Simulation summary

| crystal | symmetry | system | lab value | method | remark | result |
|---|---|---|---|---|---|---|
| Cr3Mo5 | P4/mmm, no. 123 | - | - | PET-OMat-S (machine-learned potential) | - | lowest Γ-point phonon frequency excluding acoustic modes (imaginary reported as negative) 75.63 cm⁻¹ |
| Ca2SrTe3 | C2/m, no. 12 | ordered variant in Immm | - | hybrid DFT (HSE06) | - | calculated Eg 2.37 eV |
| 15R-SZn | - | under uniaxial strain of -1.5% in the [0001] direction | unstrained SZn (β, F-43m): band gap 3.6 eV (0 K) | vdW-DF-C09 | - | calculated Eg 2.28 eV |
| Pb7Se6Te | C2/m, no. 12 | - | - | DFT (r2SCAN) | - | theoretical density 8.056 g cm⁻³; average nearest-neighbour interatomic distance 3.091 Å; cell length a 19.20 Å; length of lattice vector b 4.405 Å; lattice parameter c 10.78 Å; cell angle beta (conventional cell) 112.0 degrees |
| C5MoNbSi3 | R3m, no. 160 | - | - | DFT (PBEsol) | - | theoretical density 4.799 g cm⁻³; average nearest-neighbour interatomic distance 1.924 Å; cell length a 3.128 Å; lattice parameter c 40.80 Å; mean Nb-site bond distance (CN = 4) 2.072 Å |
| Co7Ga | I4/mmm, no. 139 | - | - | MACE-MPA-0 (machine-learned potential) | - | K0 182 GPa |
| CrGeMn2S6 | R3, no. 146 | - | - | MACE-MPA-0 (machine-learned potential) | - | formation energy from the elements -0.49 eV per atom |
| BaCa3Ge4O12 | Pm | -3.6% biaxial strain in the (100) plane, other dimensions held | - | rigid-ion Morse (force field) | doubtful | total energy per atom referenced to zero strain 49.20 meV atom⁻¹; mean in-plane normal stress in the tension-positive convention -21.88 GPa |
| Ca2Pt2Zn | Immm, no. 71 | - | - | HISS+SOC | - | calculated Eg 0.00 eV |
| Br6CoPt | C2/m, no. 12 | FM | - | r2SCAN+rVV10 | - | cell volume per atom 28.0 Å3/atom |
| SSeZn2 | Cm, no. 8 | - | - | DFT (r2SCAN) | - | cell length a 14.48 Å; length of lattice vector b 3.904 Å; lattice parameter c 6.756 Å; theoretical density 4.754 g cm⁻³; average nearest-neighbour interatomic distance 2.367 Å; cell angle beta (conventional cell) 117.8 degrees |
| Al3As8Ga5 | R3m, no. 160 | under uniaxial strain of -0.5% in the [11-20] direction | - | DFT (r2SCAN) | - | cell volume per atom 22.7 Å3/atom |
| AgNi2Pb | P4/mmm, no. 123 | - | - | DFT (PBEsol) | - | theoretical density 12.01 g cm⁻³; average nearest-neighbour interatomic distance 2.699 Å; cell length a 4.193 Å; lattice parameter c 3.399 Å; closest interatomic contact involving lead 2.699 Å |
| AuLiO4Sr2 | P4/mmm, no. 123 | - | - | HSEsol | - | calculated smallest direct gap 2.968 eV |
| ScRhGaAl4 | P4/mmm | - | - | DFT (PBEsol) | - | formation energy from the elements -0.64 eV per atom |
| AlW7 | P4/mmm, no. 123 | - | - | GFN1-xTB (tight binding) | - | K0 255 GPa |
| Cl4PbRb2 | C2/m, no. 12 | - | - | hybrid DFT (HSE06) | doubtful: it relaxed to a cell whose proportions differ from the given one's by over 8% | calculated Eg 4.35 eV |
| NbRh5V4 | P4/mmm, no. 123 | under uniaxial strain of -1.2% in the [100] direction | - | MACE-MPA-0 (machine-learned potential) | - | cell volume per atom 14.1 Å3/atom |
| PdPt2NiGe2 | P3m1 | +3% uniaxial strain along [1-100] | - | DFT (LDA) | - | calculated Eg 0.00 eV |
| C17H15NO4 | P1 | - | - | TASK | doubtful | average electron effective mass 5.08 m_0 |
| FeGa2MnNi4 | P4/mmm, no. 123 | under uniaxial strain of +3% in the [001] direction | - | PBEsol+SOC | - | calculated Eg 0.00 eV |
| distorted 1T-NbTe2 | - | - | - | WC | - | mean density of states in a window of roughly ±0.2 eV centred on EF 0.440 states/eV per atom |
| AlFe7 | Fm-3m, no. 225 | - | - | DFT (PBEsol) | - | net magnetization 1.83 μB per atom |
| O6SeY2 | I-42m, no. 121 | (110)-plane biaxial strain: -1% | - | DFT (PBEsol) | - | total energy per atom referenced to zero strain 2.376 meV atom⁻¹; mean in-plane normal stress in the tension-positive convention -2.691 GPa |
| FeO4Sb | I41md, no. 109 | (001)-plane biaxial strain: +1.2% | - | HSE03 | - | net magnetization 0.00 μB per atom |
| Bi2Se2Te | R3m, no. 160 | - | Bi2Se2Te (alloy, R-3m): band gap 0.25 eV (ARPES at 10-80 K) | evGW0@r2SCAN | - | calculated smallest direct gap 0.729 eV |
| C5FeO5 | C2/c, no. 15 | P = 2 GPa | C5FeO5 (C2/c) at ambient pressure: volume 16.01 Å³/atom (diffraction) | MACE-MPA-0+D3(BJ) (machine-learned potential) | - | cell volume per atom 14.3 Å3/atom |
| AlAs3BIn | Pm, no. 6 | Pm configuration, 56% heteroatomic pairs | - | GAM | doubtful: it includes the strain energy of another functional's geometry | energy difference ΔE with respect to the P3m1 arrangement having 33% dissimilar-atom pairs -50.38 meV atom⁻¹ |
| CuScSe2 | P3m1, no. 156 | - | - | DFT (PBEsol) | - | K0 80 GPa |
| Nb2Co2GaSb | I-42d | - | - | MACE-MPA-0 (machine-learned potential) | - | cell volume per atom 16.7 Å3/atom |
| Be2F3I | Cm | - | - | HSE06+D3 | - | cell volume per atom 20.2 Å3/atom |
| NpSi3 | P4/mmm, no. 123 | (001)-plane biaxial strain: +2.4% | - | PBEsol+SOC | - | mean density of states in a window of roughly ±0.4 eV centred on EF 1.037 states/eV per atom; largest on-site spin moment 1.586 μ_B; max. abs. orbital moment on a single atom 1.211 μ_B |